DFT results

When Hg$_2$ZnSeTe$_2$ in Imm2 (-1.2% uniaxial deformation along [100]) is calculated with CAM-B3LYP, the volume is 31.0 Å³/atom.

We ran vdW-DF-cx on TiPtNiZn in I-4m2 (-2.25% uniaxial strain along [100]) (remark: doubtful: the average over energy may be far from the value at the Fermi level itself, and can even change the other way) and found that its density of states within about 0.2 eV of the Fermi level is 0.606 states/eV per atom.

When Ta$_2$PdSb$_3$ in P$\bar{4}$m2 is calculated with PET-OMAD-S (machine-learned potential), the elastic constant C44 is 67.80 GPa, the Poisson's ratio (Hill average) is 0.316, the longitudinal speed of sound in a polycrystal is 4.432 km/s, the transverse speed of sound in a polycrystal is 2.297 km/s and the elastic Debye temperature is 282.9 K.

When ZrAgGa$_2$ in P4/mmm ((001) plane strained biaxially by +3%) is calculated with r2SCAN meta-GGA (remark: doubtful), the energy relative to the unstrained cell is 15.66 meV/atom.

We ran r²SCAN+rVV10 on ordered PtSe$_{1.5}$Te$_{0.5}$ in P3m1 and found that its density of states within about 0.2 eV of the Fermi level is 0.256 states/eV per atom.

When ordered Zr$_3$Se$_{1.5}$S$_{0.5}$ in Amm2 is calculated with rVV10, the energy of formation is -1.08 eV/atom.

When ordered Cs$_{0.25}$K$_{0.25}$Rb$_{0.5}$LiTe in I4mm is calculated with r2SCAN meta-GGA (remark: without LO-TO splitting), the top optical phonon is 318 cm-1.

When NaGaAsH in P3m1 is calculated with r2SCAN meta-GGA, the calculated band gap is 1.81 eV.

We ran M06 on Ba$_2$SrAs$_2$ in P$\bar{3}$m1 ((0001) plane strained biaxially by -1.5%) and found that its calculated band gap is 1.78 eV.

We ran HSEsol on Ti3Mo5 in C2 and found that its volume is 15.2 Å³/atom.

When Nb$_4$Ti$_3$Mo$_2$ in P$\bar{3}$m1 is calculated with r2SCAN meta-GGA, the lowest optical phonon at the zone centre (negative if imaginary) is 70.83 cm⁻¹.

When PtCdAgZn in P4mm (at the lattice parameters of PtAuAgZn) is calculated with vdW-DF3-opt2 (remark: doubtful), the mean Fermi velocity is 8.417 10⁵ m/s.

When LaTaSbO in P4/nmm is calculated with DFT (PBEsol), the volume is 20.8 Å³/atom.

We ran HSE06 hybrid DFT on Ni$_3$ZnC in Pm$\bar{3}$m (+1.6% biaxial strain parallel to (001), zero out-of-plane strain) and found that its calculated band gap is 0.00 eV.

We ran MS-B86bl on Cu$_3$Cd in Pm$\bar{3}$m and found that its volume is 13.5 Å³/atom.

We ran HSE06 hybrid DFT on TiMoNiAl in F$\bar{4}$3m and found that its lowest optical phonon at the zone centre (negative if imaginary) is 187.6 cm⁻¹.

We ran HSE06 hybrid DFT on Hf$_3$Al$_2$B$_4$ in R32 and found that its density of states within about 0.2 eV of the Fermi level is 0.113 states/eV per atom.

We ran SevenNet-l3i5 (machine-learned potential) on rhombohedral LiNO3 (lithium nitrate) in R-3c and found that its energy of formation is -0.98 eV/atom. As measured, it has a formation enthalpy of -1.001 eV/atom (298.15 K, National Bureau of Standards evaluation of thermochemical measurements).

We ran optPBE-vdW on LaGaSi$_2$ in P$\bar{3}$m1 and found that its calculated band gap is 0.00 eV.

When ScGe2TaO6 in Amm2 is calculated with TASK (remark: doubtful), the mean electron mass is 1.03 m_e.

When GeSc$_2$Te$_4$ in R$\bar{3}$m ((0001) plane strained biaxially by +1%) is calculated with r²SCAN+rVV10, the lattice constant a is 4.192 Å, the lattice constant c is 40.66 Å, the density is 5.417 g/cm³, the mean distance to the nearest neighbour is 2.897 Å, the shortest distance from Te to its first shell of neighbours is 2.840 Å and the longest distance from Te to its first shell of neighbours is 3.078 Å.

When MgCdHg2S4 in Cm is calculated with MACE-MPA-0 (machine-learned potential), the shear modulus (Hill average) is 15.77 GPa, the Young's modulus (Hill average) is 42.87 GPa, the Poisson's ratio (Hill average) is 0.359, the longitudinal speed of sound in a polycrystal is 3.670 km/s, the transverse speed of sound in a polycrystal is 1.720 km/s and the elastic Debye temperature is 194.7 K.

When cubic Cu$_3$N ((110) plane strained biaxially by +2.4%) is calculated with rev-vdW-DF2, the calculated smallest direct gap is 0.581 eV. Measurements on Cu3N (Pm-3m) find a smallest direct gap of 1.79 eV (direct Tauc gap, N-rich film sputtered in pure N2 at 3.5 Pa, surface oxidised, transmission).

We ran MACE-MPA-0 (machine-learned potential) on MgCd$_2$Ti$_3$Ru$_3$Ir$_3$ in Imm2 and found that its volume is 15.4 Å³/atom.

When HgO in Pm$\bar{3}$n is calculated with r2SCAN meta-GGA, the density is 8.268 g/cm³, the mean distance to the nearest neighbour is 2.259 Å, the lattice constant a is 6.391 Å and the mean distance from the Hg site to its 4 nearest neighbours is 2.259 Å. Experiment gives HgO (Pnma) a density of 11.14 g/cm³ (293 K, red form).

When KCdSb in P4/nmm is calculated with DFT-LDA, the energy of formation is -0.42 eV/atom.

When Hf$_2$MnRh in P4/mmm is calculated with DFT-LDA (remark: doubtful: it includes the strain energy of another functional's geometry), the energy of formation is -0.58 eV/atom.

We ran HSE06 hybrid DFT on ordered Mg$_{0.5}$Hg$_{0.5}$BeTe$_2$ in P3m1 and found that its calculated smallest direct gap is 1.578 eV.

We ran r2SCAN meta-GGA on Sc$_2$AlN$_3$ in C2/m (strained +1.5% in shear between [010] and [100]) and found that its lowest optical phonon at the zone centre (negative if imaginary) is 73.77 cm⁻¹.

When Sc$_2$In$_3$AlN$_6$ in Cmmm is calculated with DFT-LDA, the calculated smallest direct gap is 1.149 eV.

When ZrTiV4Mo6 in C2/m is calculated with HISS, the volume is 15.0 Å³/atom.

We ran r2SCAN meta-GGA on ordered Zn$_{0.25}$Cd$_{0.75}$Te in Amm2 and found that its density is 5.656 g/cm³, its mean distance to the nearest neighbour is 2.747 Å, its lattice constant a is 4.550 Å, its lattice constant b is 9.121 Å, its lattice constant c is 12.92 Å and its mean distance from the Zn site to its 4 nearest neighbours is 2.696 Å.